compound; space group; case; measured; method; remark; result
CeNi4Si; Cmmm; +0.75% biaxial strain in the (001) plane; -; PBE; -; "energy relative to the unstrained structure 1.234 meV/atom; half-trace of the in-plane stress tensor (compression negative) 1.698 GPa"
molybdic anhydride; Pna21; +2.25% shear strain between [001] and [010]; -; RPBE; -; hole effective mass m_h* harmonically averaged over directions 3.527 m_e
MnFe2Ni9; P4/mmm; -; -; r²SCAN; -; "DOS within ~0.4 eV of E_F 0.531 states/eV per atom; near-E_F spin polarization -44.62 %; max. atomic spin moment m_s 3.607 Bohr magnetons"
Pb3ZrTi2O9; Pmm2; +1% biaxial strain in the (010) plane; -; r²SCAN; -; "a 4.019 Å; b-axis lattice constant 11.75 Å; c-axis length 4.364 Å; density ρ 7.678 g/cm³; average nearest-neighbour interatomic distance 2.023 Å; shortest O nearest-neighbour distance 1.755 Å"
PtPdGe; P-62m; -; -; PBE; -; enthalpy of formation -0.5 eV per atom
Na2Mn2O3F2; C2/m; -; -; PBE+U; -; max. atomic spin moment m_s 3.990 Bohr magnetons
ZnSn3O4; P4mm; -; -; MACE-MPA-0+D3(BJ) (machine-learned potential); without LO-TO splitting; maximum zone-center phonon frequency (no LO-TO splitting) 529 cm-1
rutile-type silicon(IV) oxide; -; -; a = 4.179, c = 2.665 Å (powder), density 4.29 g/cm³ (stishovite, from X-ray cell); PBE; -; "a 4.238 Å; c-axis length 2.691 Å; density ρ 4.130 g/cm³; average nearest-neighbour interatomic distance 1.774 Å"
Li2VSe2; Fmm2; -; -; PW91; -; "DOS within ~0.2 eV of E_F 0.507 states/eV per atom; near-E_F spin polarization 99.91 %; max. atomic spin moment m_s 2.912 Bohr magnetons"
Ga3AlP2As2; Pmm2; -; -; HSE06@PBE; -; theoretical VBM–CBM gap 1.8 eV
Au2BiAlO4; P-3m1; -; -; MACE-MPA-0 (machine-learned potential); without LO-TO splitting; maximum zone-center phonon frequency (no LO-TO splitting) 627 cm-1
HfZrSb2ICl; -; 2D form; -; HSE03; -; theoretical VBM–CBM gap 0.0 eV
ferroelectric lithium metaniobate; -; -1.5% biaxial strain in the (0001) plane; unstrained LiNbO3 (R3c): volume 10.62 Å³/atom (293 K, diffraction); RPBE; -; volume 11 Å³/atom
copper monoxide; P42/mmc; +3% shear strain between [110] and [001]; -; PBE; -; "average nearest-neighbour interatomic distance 1.954 Å; shortest Cu nearest-neighbour distance 1.954 Å; maximum first-shell Cu–neighbour separation r_max 1.962 Å"
molybdenum hemicarbide; Pbcn; at 2.5 GPa; -; PBE; -; DOS within ~0.4 eV of E_F 0.584 states/eV per atom
BaSnO2S; P4/mmm; at 1.5 GPa; -; PBEsol; -; "a 4.221 Å; c-axis length 4.935 Å; density ρ 6.047 g/cm³; average nearest-neighbour interatomic distance 2.356 Å; shortest Sn nearest-neighbour distance 2.110 Å; maximum first-shell Sn–neighbour separation r_max 2.110 Å"
Pb3SSe2; I4/mmm; -; -; PBEsol; -; "density ρ 8.161 g/cm³; average nearest-neighbour interatomic distance 2.986 Å; a 4.271 Å; c-axis length 18.10 Å; average distance from the Pb site to its 6 nearest neighbors 3.020 Å"
Pb2TiSnO6; I4mm; -0.8% biaxial strain in the (001) plane; -; r²SCAN; -; CBM effective mass 0.34 m_e
W2MoS6; -; 2D form, -1% biaxial strain in its plane; -; PET-OMat-S+D3(BJ) (machine-learned potential); -; "energy relative to the unstrained structure 3.018 meV/atom; mean in-plane stress (σ_xx + σ_yy)/2 (negative in compression) -1.711 N/m"
WNbO4; Cmmm; -; -; LAK; doubtful: it includes the strain energy of another functional's geometry; enthalpy of formation -2.4 eV per atom
ThZnSe3; Cmcm; -; -; PBEsol; -; volume 23 Å³/atom
CoCu; Cmmm; -; -; PBEsol; -; net spin moment 0.8 Bohr magnetons per atom
TiCrN2; P-3m1; -; -; r²SCAN; -; "DOS within ~0.4 eV of E_F 0.304 states/eV per atom; near-E_F spin polarization 4.25 %; max. atomic spin moment m_s 2.814 Bohr magnetons"
LuIn3; Pm-3m; -; -; PBEsol; without LO-TO splitting; maximum zone-center phonon frequency (no LO-TO splitting) 144 cm-1
Cd2WMoO8; P2; -; -; PBEsol; -; "a 5.025 Å; b-axis lattice constant 5.884 Å; c-axis length 5.043 Å; density ρ 7.046 g/cm³; average nearest-neighbour interatomic distance 1.896 Å; β (conventional cell) 91.08 °"
Si2GeSn; Pmm2; +3% shear strain between [100] and [001]; -; PBEsol; without LO-TO splitting; maximum zone-center phonon frequency (no LO-TO splitting) 448 cm-1
Ga3P2As; I-4m2; -; -; r²SCAN; -; Debye temperature Θ_D from the average sound velocity 401.6 K
scandium sesquioxide; R-3c; -3% uniaxial strain along [1-100], other dimensions held; -; r²SCAN; -; lowest zone-centre optic mode frequency (negative when imaginary) 215.5 cm-1
cristobalite-type BPO4; I-4; -; -; r²SCAN; -; "elastic stiffness c33 177.8 GPa; elastic stiffness c44 69.72 GPa; Poisson's ratio from the Hill-averaged bulk and shear moduli 0.118; longitudinal wave speed c_L in a polycrystal 7.377 km/s; polycrystalline transverse sound velocity 4.856 km/s; Debye temperature Θ_D from the average sound velocity 722.3 K"
GaAlN2; R3m; +2% biaxial strain in the (0001) plane; -; PBE; -; strain along the (0001) plane normal -0.732 %
HfZrO4; P-4m2; -1% uniaxial strain along [100]; -; PBE; -; volume 11 Å³/atom
BaSrTiZrO6; Pmmm; -; -; PBE; -; hole effective mass m_h* harmonically averaged over directions 1.232 m_e